{"compound": "PbF₂(110) grown on CuGaS₂(110)", "method": "r2SCAN+rVV10", "work of separation per unit area [J/m²]": 0.693, "minimum interfacial distance [Å]": 1.86, "interface dipole [eV]": -1.30}
{"compound": "InNbO₄(010) grown on Nb₂O₅(111)", "method": "r2SCAN+rVV10 with HSE06 band edges", "valence band offset ΔEv (positive if lower in Nb₂O₅) [eV]": -0.205, "conduction band offset ΔEc (positive if lower in Nb₂O₅) [eV]": 0.557}
{"compound": "TiAl-terminated Ti₃AlN(111) with a W(110) overlayer", "method": "r2SCAN+rVV10", "interface separation energy [J/m²]": 5.81, "adhesion work (no more than twice the surface energy of the metal) [J/m²]": 5.81, "contact angle (CA) [°]": 61.0, "interfacial separation [Å]": 2.17}
{"compound": "Fm-3m Ag(110) on R-3c AlF3(11-20), fit 2", "method": "r2SCAN+rVV10 with HSE06 band edges", "remark": "this method failed a lab check: a barrier's change between two metals on one substrate", "ΦBn [eV]": 1.11, "ΦBp [eV]": 9.64}
{"compound": "PtS₂/PtTeS vdW heterojunction", "method": "r2SCAN+rVV10 with HSE06 band edges", "conduction band offset ΔEc (positive if lower in PtTeS) [eV]": 0.922}
{"compound": "Al0.9375Ga0.0625As0.3125P0.6875/GaP0.8125Sb0.1875 on AlAs0.25P0.75(001)", "method": "HSE06 + spin-orbit coupling", "conduction band offset ΔEc (positive if lower in Al₀.₉₃₇₅Ga₀.₀₆₂₅As₀.₃₁₂₅P₀.₆₈₇₅) [eV]": 0.429, "valence band offset ΔEv (positive if lower in GaP₀.₈₁₂₅Sb₀.₁₈₇₅) [eV]": -0.893, "theoretical band gap Eg of Al₀.₉₃₇₅Ga₀.₀₆₂₅As₀.₃₁₂₅P₀.₆₈₇₅ [eV]": 2.09, "theoretical band gap Eg of GaP₀.₈₁₂₅Sb₀.₁₈₇₅ [eV]": 1.62}
{"compound": "P3121 GaAsO4(0001) on P63/mmc MoTe2(0001)", "method": "r2SCAN+rVV10 with HSE06 band edges", "valence band offset ΔEv (positive if lower in MoTe₂) [eV]": -3.09, "conduction band offset ΔEc (positive if lower in MoTe₂) [eV]": 1.01}
{"compound": "F-43m ZnS(110) on I-42d MgGeAs2(100)", "method": "r2SCAN+rVV10 with HSE06 band edges", "valence band offset ΔEv (positive if lower in MgGeAs₂) [eV]": -1.37, "conduction band offset ΔEc (positive if lower in MgGeAs₂) [eV]": 0.524}
{"compound": "Cu₂MgSiS₄(010) grown on CuGaS₂(101)", "method": "r2SCAN+rVV10", "work of separation per unit area [J/m²]": 0.346, "minimum interfacial distance [Å]": 2.25, "interface dipole [eV]": -0.205}
{"compound": "Mo₃Pt on Al₂O₃", "method": "r2SCAN with HSE06 band edges", "remark": "a learned potential made the glass; doubtful", "ΦBp [eV]": 4.16}
{"compound": "In₂AsP(001) with a TiSi overlayer", "method": "DFT-r2SCAN", "γ_int [J/m²]": 0.552}
{"compound": "C49 HfSi₂", "method": "DFT-r2SCAN", "formation enthalpy [eV atom⁻¹]": -0.56}
{"compound": "SrMg(100) deposited on CsF(100)", "method": "r2SCAN+rVV10 with HSE06 band edges", "remark": "this method failed a lab check: a barrier's change between two metals on one substrate", "ΦBn [eV]": 0.736, "ΦBp [eV]": 6.61}
{"compound": "HgCdTe₂(112) [zincblende (110)] grown on hexagonal MoTe₂(0001)", "method": "r2SCAN+rVV10 with HSE06 band edges", "valence band offset ΔEv (positive if lower in MoTe₂) [eV]": -0.00765, "conduction band offset ΔEc (positive if lower in MoTe₂) [eV]": -0.784}
{"compound": "Mn₃Fe₃Ga₂", "space_group": "P4̄m2, No. 115", "method": "DFT-r2SCAN", "total magnetic moment per atom [Bohr magnetons per atom]": 0.92}
{"compound": "VN(100) grown on SrSnO₃(010)", "method": "r2SCAN+rVV10", "minimum interfacial distance [Å]": 2.13, "interface dipole [eV]": 0.416}
{"compound": "ScAlN₂(010) [wurtzite (10-10)] grown on cubic GaN(100)", "method": "r2SCAN+rVV10", "work of separation per unit area [J/m²]": 3.28, "minimum interfacial distance [Å]": 1.77, "interface dipole [eV]": -0.585}
{"compound": "B2 TiTc", "experiment": "volume = 15.04 Å³/atom (diffraction)", "method": "DFT-r2SCAN", "V/N [A^3/atom]": 14.8}
{"compound": "WN(101̄2) grown on SrBi₂Ta₂O₉(100)", "method": "r2SCAN+rVV10", "minimum interfacial distance [Å]": 2.02, "interface dipole [eV]": -1.64}
{"compound": "AgInSe₂(110) grown on tetragonal GeO₂(100)", "method": "r2SCAN+rVV10", "work of separation per unit area [J/m²]": 0.523, "minimum interfacial distance [Å]": 2.20, "interface dipole [eV]": -0.773}
{"compound": "junction between InₓGa₁₋ₓAs (x = 0.0625) and GaAs on a (001) In₀.₀₆₂₅Ga₀.₉₃₇₅As substrate", "method": "HSE06 + spin-orbit coupling", "conduction band offset ΔEc (positive if lower in In₀.₀₆₂₅Ga₀.₉₃₇₅As) [eV]": 0.0787, "valence band offset ΔEv (positive if lower in GaAs) [eV]": -0.00845, "theoretical band gap Eg of In₀.₀₆₂₅Ga₀.₉₃₇₅As [eV]": 1.17, "theoretical band gap Eg of GaAs [eV]": 1.24}
{"compound": "bilayer NbTe2Br2", "method": "r2SCAN+rVV10", "interlayer normal stiffness [GPa/nm]": 38.2, "shear-mode force constant per unit area [GPa/nm]": 10.7, "interlayer distance between facing atomic planes [Å]": 2.33}
{"compound": "YGa₂(0001) deposited on HfS₂(0001)", "method": "r2SCAN+rVV10 with HSE06 band edges", "remark": "this method failed a lab check: a barrier's change between two metals on one substrate", "ΦBn [eV]": 0.229, "ΦBp [eV]": 1.62}
{"compound": "AlF₃(101̄1) grown on Ba₃V₂O₈(0001)", "method": "r2SCAN+rVV10", "work of separation per unit area [J/m²]": 0.175, "minimum interfacial distance [Å]": 2.89, "interface dipole [eV]": 0.0282}